Simulation summary

Ta2Al3C4 in P63/mmc, +2% uniaxial strain along [1-100], other dimensions held; GGA-PBEsol; calculated energy band gap: 0.00 eV
InYAs$_2$N$_4$ in No. 25, cell parameters taken from InYAl$_2$N$_4$; GGA-PBE; calculated energy band gap: 0.00 eV
chalcopyrite copper gallium selenide, (001) in-plane biaxial strain of -1.6%; GGA-PBE; calculated energy band gap: 0.30 eV; vs experimental value: CuGaSe2 (I-42d): band gap = 1.66 eV (bulk sample grown by CVD)
LaLuO3 in P63/mmc; HSE; calculated energy band gap: 4.77 eV; vs experimental value: LaLuO3 (Pnma): optical gap = 5.6 eV (at an unstated temperature, on a single crystal)
GeSb$_2$SeTe$_3$, sheet; PBE0@PBE; calculated energy band gap: 0.99 eV
CdHgAsI in No. 160, (11$\bar{2}$0) in-plane biaxial strain of +0.75%; GGA-PBEsol; calculated energy band gap: 0.00 eV
Sr2MgWO6 in I4/m, -3% biaxial strain in the (001) plane, other dimensions held; PBE0; calculated energy band gap: 5.28 eV; vs experimental value: unstrained Sr2MgWO6 (I4/m): band gap = 3.6 eV (powder, diffuse reflectance)
GaAl$_2$N$_2$As in No. 4; WC; calculated energy band gap: 1.98 eV